Calculated properties

Sr₂PdO₃ (Immm) by DFT (r2SCAN) -> cell volume per atom 15.2 Å³/atom; vs measured: volume = 15.10 Å³/atom (diffraction)
BaAg₂GeSe₄ (I-42m) by DFT (PBEsol) -> cell volume per atom 25.8 Å³/atom; vs measured: BaAg2GeSe4 (I222): volume = 26.44 Å³/atom (diffraction)
MgHg₃O₂S₂ (C2) by DFT (PBEsol) -> cell volume per atom 19.8 Å³/atom
ThSi2-type yttrium disilicide (I4₁/amd) by DFT (PBEsol) -> cell volume per atom 18.7 Å³/atom; vs measured: YSi2 (P6/mmm): volume = 17.71 Å³/atom (diffraction)
Ir2Pt (P-3m1) by OFR2 -> cell volume per atom 14.5 Å³/atom
trirutile nickel tantalate by DFT (r2SCAN) -> cell volume per atom 11.3 Å³/atom; vs measured: volume = 11.33 Å³/atom (diffraction)
Mn5Fe (P1) by DFT (r2SCAN) -> cell volume per atom 10.3 Å³/atom
Sc₃Rh₂Ag (P4/mmm) by PET-OMat-S (machine-learned potential) -> cell volume per atom 18.0 Å³/atom